[LDA] lithium cobalt phosphate (LiCoPO4) (Pnma), +3% axial strain in the [010] direction: net magnetic moment μ = 0.4 μB per atom [measured: unstrained LiCoPO4 (olivine, orthorhombic, Pnma): saturation moment per atom 0.5143 μB (along b, pulsed-field magnetization)]
[r2SCAN+D3(BJ)-ATM] CdCu3O4 (P3m1): net magnetic moment μ = 0.4 μB per atom
[GGA-PBE] Hf9ReMn3As (P63/mmc): net magnetic moment μ = 0.0 μB per atom
[GGA-PBE] chromium diantimonide (CrSb2) (Pnn2), -1.2% axial strain in the [010] direction: net magnetic moment μ = 0.0 μB per atom [measured: unstrained CrSb2 (I4/mcm): saturation moment per atom 0.4 μB (saturation moment)]
[GGA-PBE] TiBiFe2O6 (R3): net magnetic moment μ = 0.0 μB per atom
[GGA-PBE] copper(II) chloride (CuCl2), two-dimensional structure, uniaxially strained in-plane by -3%, normal to a shortest lattice vector (remark: doubtful): net magnetic moment μ = 0.0 μB per atom
[GGA-PBE] CoFe (Cmmm): net magnetic moment μ = 2.2 μB per atom [measured: CoFe (Pm-3m): saturation moment per atom 2.4 μB (nearly complete atomic order)]
[GGA-PBE] MnCoNi6 (P4/mmm), +3% biaxial strain in the (001) plane: net magnetic moment μ = 1.2 μB per atom